{"compound": "monoclinic Al2B2GaN5", "space_group": "Cm", "system": "uniaxial [001] strain of +2%, laterally clamped", "method": "DFT-PBEsol", "electron effective mass [m_0]": 0.41}
{"compound": "monoclinic zirconium tritelluride (ZrTe3)", "space_group": "P21/m", "method": "r2SCAN+D3(BJ)", "density of states within about 0.2 eV of the Fermi energy [states/eV per atom]": 0.289}
{"compound": "phosphorus (P)", "system": "two-dimensional (2D) nanosheet", "method": "HSEsol", "calculated band gap [eV]": 1.39}
{"compound": "tetragonal gallium aluminum phosphide (Ga2AlP3)", "space_group": "I-4m2", "system": "-1.5% equibiaxial strain in (001)", "method": "MACE-MPA-0 (machine-learned potential)", "remark": "without LO-TO splitting", "highest phonon wavenumber at q = 0 (without LO–TO splitting) [cm-1]": 441}
{"compound": "Pb6Se5Te", "space_group": "P3m1", "method": "DFT-r2SCAN", "ΔE_f [eV per atom]": -0.53}
{"compound": "orthorhombic ordered Mg0.6Zn0.4Se", "space_group": "Immm", "method": "MACE-MPA-0 (machine-learned potential)", "bulk modulus B [GPa]": 65}
{"compound": "monoclinic indium monotelluride (InTe)", "space_group": "C2/m", "method": "SevenNet-0+D3(BJ) (machine-learned potential)", "remark": "doubtful: it relaxed to a cell whose proportions differ from the given one's by over 8%", "volume [Å³ per atom]": 29.3, "measured": "InTe (Fm-3m): volume = 29.22 Å³/atom (diffraction)"}
{"compound": "tetragonal caesium niobate (CsNbO3)", "space_group": "P4mm", "method": "DFT-PBE", "density [g cm⁻³]": 4.904, "average nearest-neighbor distance ⟨d_NN⟩ [angstrom]": 2.130, "unit-cell parameter a [angstrom]": 3.857, "c lattice constant [angstrom]": 6.232, "minimum Nb–neighbor distance d_min [angstrom]": 1.789}